At the hybrid DFT (HSE06) level, a two-dimensional (2D) nanosheet of ZrS2 shows a computed band gap of 1.85 eV.

At the DFT (r2SCAN) level, MgZnGeSb2 (space group P-6m2) (at 1 GPa) shows a change in volume of -2.345 %.

According to hybrid DFT (HSE06), In2GaAlN4 (space group P3m1) has a computed band gap of 1.44 eV.

According to DFT (PBEsol), V3GeN (space group Cmcm, #63) (under 7.5 GPa pressure) has a density of states within about 0.2 eV of the Fermi level of 0.719 states/eV per atom.

At the DFT (PBEsol) level, CeC3O6H3 (space group R3m) (-1% biaxial strain in the (0001) plane) shows a spin polarisation near the Fermi level of 91.13 %, a largest spin moment on one atom of 0.951 μB, an energy relative to the unstrained cell of 1.202 meV/atom and a mean in-plane stress, positive in tension of -1.482 GPa.

At the DFT (PBEsol) level, Ti2Ta2NbCo5 (space group P4/mmm) (+1.5% biaxial strain in the (110) plane) shows a density of states within about 0.2 eV of the Fermi level of 1.116 states/eV per atom and a mean in-plane stress, positive in tension of 2.359 GPa.

At the DFT (PBE) level, CsBaBr3 (space group Pnma, #62) shows a computed smallest direct gap of 4.531 eV.

At the PBE+D3(BJ) level, Rb3LiGe4 (space group Pnma, #62) (constrained to the K3LiGe4 lattice) shows a mean electron effective mass of 0.72 electron masses.

According to rev-vdW-DF2, a sheet of WS2 has an ionization potential of 5.89 eV.

According to DFT (PBE), Cd2SnO4 (space group Pbam, #55) has a volume of 13.3 Å³ per atom. Experiment gives Cd2SnO4 (Pbam) a volume of 12.51 Å³/atom (diffraction).

At the rVV10 level, TiMo (space group Cmmm) (at 4 GPa) shows a density of states at the Fermi level of 1.166 states/eV per atom and a mean Fermi velocity of 4.488 10⁵ m/s.

At the SevenNet-0+D3(BJ) (machine-learned potential) level, NaBeSb (space group P63/mmc, #194) (biaxially strained by -1.6% in the (0001) plane) shows an energy relative to the unstrained cell of 4.990 meV/atom and a mean in-plane stress, positive in tension of -2.291 GPa.

According to hybrid DFT (HSE06), ScIn2GaN4 (space group P3m1, #156) (under 7.5 GPa pressure) has a computed smallest direct gap of 2.042 eV.

At the SevenNet-l3i5 (machine-learned potential) level, SnSiO4 (space group P21, #4) (remark: without LO-TO splitting) shows a highest zone-center phonon frequency of 1055 cm⁻¹.

According to DFT (r2SCAN), SrPbPBr (space group Pmm2, #25) has a formation energy of -0.97 eV per atom.

According to HSE06@PBE, Li4AsH (space group I41/a) (-0.75% uniaxial strain along [001]) has a computed smallest direct gap of 2.061 eV.

According to DFT (PBE), B2 NiAl (biaxially strained by +0.5% in the (001) plane) has a density of 5.862 g/cm³, a mean distance to the nearest neighbour of 2.507 Å, a shortest distance from Al to its first shell of neighbours of 2.507 Å, a longest distance from Al to its first shell of neighbours of 2.507 Å and a strain normal to the (001) plane of -0.756 %. In the lab, unstrained NiAl (Pm-3m) shows a density of 5.86 g/cm³.

According to PET-MAD-S 1.6 (machine-learned potential), TiTa2Nb3N6 (space group P3m1, #156) (biaxially strained by +1.6% in the (0001) plane) has an energy relative to the unstrained cell of 10.18 meV/atom and a mean in-plane stress, positive in tension of 9.301 GPa.

According to DFT (PBEsol), Ba3O2Te (space group I4/mmm, #139) has a lowest optical phonon at the zone centre (negative if imaginary) of -141.7 cm⁻¹.

According to DFT (PBE), Ru3Co5Si8 (space group Cm, #8) has a formation energy of -0.52 eV per atom.

According to Stillinger-Weber (force field), Zn2SSe (space group P3m1, #156) (biaxially strained by -2.4% in the (0001) plane) has an energy relative to the unstrained cell of 11.82 meV/atom and a mean in-plane stress, positive in tension of -3.961 GPa.

At the DFT (r2SCAN) level, Mg3ZnS4 (space group C2/m, #12) (biaxially strained by -1.2% in the (010) plane) shows a mean electron effective mass of 0.35 electron masses.

At the DFT (PBEsol) level, IrAgGa6 (space group P-6m2, #187) (under 4 GPa pressure) shows a density of states within about 0.2 eV of the Fermi level of 0.388 states/eV per atom.

At the MACE-MPA-0 (machine-learned potential) level, HgZnSTe (space group R3m) shows a lowest optical phonon at the zone centre (negative if imaginary) of 34.90 cm⁻¹.

At the optB88-vdW level, ZrNbN2 (space group I41/amd, #141) (biaxially strained by +3% in the (001) plane) shows a density of states at the Fermi level of 0.463 states/eV per atom.

According to DFT (PBE), HgZn4S5 (space group R3m, #160) has a formation energy of -0.64 eV per atom.

At the optB88-vdW level, a two-dimensional (2D) nanosheet of Bi2InSbTe6 (+2% in-plane biaxial strain) (remark: doubtful) shows an ionization potential of 5.35 eV.

According to DFT-LDA, Suzuki-type Na6MnCl8 (remark: doubtful) has a hole mass (harmonic mean over directions) of 3.889 m_e.

At the DFT (r2SCAN) level, WMo (space group Cmme, #67) shows a lowest optical phonon at the zone centre (negative if imaginary) of 105.7 cm⁻¹.

At the DFT (PBE) level, Y2Sc3N5 (space group Immm, #71) (remark: doubtful: the gap is so narrow that the bands may be crossed or inverted) shows a computed band gap of 0.04 eV.

According to DFT (PBEsol), InAl2P3 (space group I-4m2) has a volume of 22.0 Å³ per atom.

At the PBE+D3 level, a two-dimensional (2D) nanosheet of Ge2CO2 shows an ionization potential of 7.84 eV.